DFT results

Crystal & Symmetry & Case & lab value & Functional & Remark & Result \\
\hline
Eu1 Sn2 & P-3m1 & - & - & PBEsol & - & density of states within about 0.4 eV of the Fermi energy 1.524 states/eV per atom; spin polarization around the Fermi energy 88.52 %; frequency of the highest optical mode at Γ in the computed cell 158.6 cm-1; largest atomic spin magnetic moment 6.862 μB \\
Ga2 Ge1 O6 Zn1 & R3 & - & - & PBEsol & - & ΔE_f -1.77 eV atom⁻¹ \\
ordered LiTa0.5Nb0.5O3 & P1 & - & - & PBEsol & - & volume 12.3 Å³ per atom \\
Ag3 Ga2 Sr1 & P6/mmm & - & - & PBEsol & - & volume 20.2 Å³ per atom \\
Ba3 O1 Te2 & P-3m1 & - & - & PBEsol & doubtful: the cell is unstable against strain in DFT & elastic stiffness constant C11 37.97 GPa; elastic stiffness constant C12 48.87 GPa; elastic stiffness constant C13 28.35 GPa; elastic stiffness constant C33 61.87 GPa; elastic stiffness constant C44 27.39 GPa \\
La1 Pt1 Sn1 & P-6m2 & - & La1 Pt1 Sn1 (Pnma): volume = 23.63 Å³/atom (diffraction) & r2SCAN & - & volume 25.0 Å³ per atom \\
Ba1 Rh2 Sb2 & I4/mmm & - & - & r2SCAN & - & ΔE_f -0.77 eV atom⁻¹ \\
ordered In0.75Ga0.25Te & R3m & - & - & r2SCAN+D3(BJ) & - & min. optical phonon freq. at Γ (imag. as negative) 15.93 cm-1 \\
Ni1 P1 Se3 & C2/m & biaxial ε_∥ = +3.6%, (001) plane & - & HSE06 & not the ground state & largest atomic spin magnetic moment 1.526 μB \\
Ag1 Mn2 Nb3 & P4/mmm & - & - & HISS & - & density of states within about 0.4 eV of the Fermi energy 0.541 states/eV per atom \\
Cs2SrHgCl6 & Fm-3m & - & - & LDA & - & ΔE_f -1.94 eV atom⁻¹ \\
Ag6 Sc1 Y3 & Amm2 & - & - & PET-MAD-S 1.6 (machine-learned potential) & - & transverse elastic wave velocity in the polycrystal 1.967 km/s; Debye temperature from elastic constants 235.4 K \\
ordered AlSe0.75S0.25 & Cm & - & - & PET-OMAD-S+D3(BJ) (machine-learned potential) & - & ΔE_f -0.67 eV atom⁻¹ \\
As1 B4 N1 P2 & Pm & - & - & LDA & doubtful: the gap is so narrow that the bands may be inverted & orientationally averaged effective hole mass (harmonic average) 0.318 m₀ \\
ordered BaSe0.25Te0.75 & Pmmm & biaxial ε_∥ = -2.4%, (001) plane & - & LDA & - & volume 37.9 Å³ per atom \\
Ba4 I5 P1 & C2/m & - & - & PBEsol & - & volume 46.0 Å³ per atom \\
ordered MgS0.5Se0.5 & R-3m & biaxial ε_∥ = +1%, (0001) plane & - & r2SCAN & without LO-TO splitting & ω_max(Γ) 345 cm-1 \\
Ba1 La1 & P-6m2 & - & - & r2SCAN & - & out-of-plane (c-axis) ρλ product 14.15 10⁻¹⁶ Ω m² \\
Cs2 I2 K1 Na1 O1 & Immm & biaxial ε_∥ = +2.4%, (001) plane & - & r2SCAN & - & E_strain 5.263 meV/atom; mean in-plane stress (negative in compression) 0.868 GPa \\
Li2 Na1 Rh3 Sn3 Zr3 & Imm2 & - & - & PBEsol & - & volume 16.8 Å³ per atom \\
B1 N1 & Fmm2 & under +2.25% shear between [001] and [100] & B1 N1 (hexagonal (h-B1 N1), P63/mmc): smallest direct gap = 6.45 eV (film, doped, 300 K, photocurrent excitation spectroscopy) & HSE06 & - & calculated lowest direct band-gap energy E_dir 5.921 eV \\
ordered Sr0.5Ca0.5Sc2O4 & F-43m & - & - & revTPSS & - & calculated lowest direct band-gap energy E_dir 4.157 eV \\
Fe1 Lu1 O1 Y2 & P4/mmm & under 15 GPa pressure & - & r2SCAN+rVV10 & - & magnetic moment per atom 0.36 μB per atom \\
CaBeZn2O4 & I-42m & - & - & r2SCAN & doubtful: it relaxed to a cell whose proportions differ from the given one's by over 8% & calculated bandgap energy 2.77 eV \\